Compound & Symmetry & Case & measured & Method & Remark & Result \\
\hline
MgZn$_{2}$CdTe$_{4}$ & Pm, no. 6 & - & - & PET-OMat-S (machine-learned potential) & - & transverse acoustic velocity v$_{T}$ in polycrystalline form 1.796 km s⁻¹; elastic-constant Debye temperature T$_{D}$ 187.6 K \\
Pb$_{2}$SeS & C2/m, no. 12 & - & - & PET-OMat-S (machine-learned potential) & - & heat of formation -0.6 eV/atom \\
RuZr & R$\bar{3}$m, no. 166 & - & RuZr (Pm-3m): volume 17.21 Å³/atom (diffraction) & PBEsol & - & cell volume per atom 17 Å³ per atom \\
Ag$_{3}$NbS$_{3}$Se & R3m, no. 160 & - & - & rMS-RPBEl & - & CBM effective mass 1.40 mₑ \\
Rb$_{2}$LaAgI$_{6}$ & P$\bar{3}$m1, no. 164 & - & - & HSE06 & - & CBM effective mass 0.59 mₑ \\
Hg$_{2}$MnZnS$_{2}$Se$_{2}$ & P1, no. 1 & ε$_{biax}$ = -1.5% in the (001) plane & - & MACE-MPA-0 (machine-learned potential) & - & cell volume per atom 25 Å³ per atom \\
CdAlSbSe & R3m, no. 160 & ε$_{biax}$ = -3% in the (0001) plane & - & r²SCAN & - & strain energy per atom 17.71 meV per atom; average in-plane stress (σ$_{xx}$ + σ$_{yy}$)/2 (tensile > 0) -3.374 GPa \\
La2AuSi3 & P-6m2 & - & - & r²SCAN & - & ρλ along the c-axis 56.99 10⁻¹⁶ Ω m² \\
SrCa$_{2}$LaNi & P4/mmm, no. 123 & ε$_{biax}$ = -0.75% in the (100) plane & - & MS1 & - & average DOS within approximately ±0.2 eV of the Fermi level 0.712 states/eV per atom; strain energy per atom 1.096 meV per atom; average in-plane stress (σ$_{xx}$ + σ$_{yy}$)/2 (tensile > 0) -0.535 GPa \\
Mg$_{2}$KInS$_{4}$ & I$\bar{4}$2m, no. 121 & lattice parameters set to Mg$_{2}$AgInS$_{4}$ values & - & r²SCAN & - & ε(0) 6 \\
CaAgPO$_{4}$ & I$\bar{4}$, no. 82 & - & - & AFQMC & - & atomisation energy per atom 5.066 eV/atom \\
KTaAs$_{2}$ & I$\bar{4}$2d, no. 122 & - & - & PBEsol & without LO-TO splitting & highest Γ-point phonon frequency 296 cm⁻¹ \\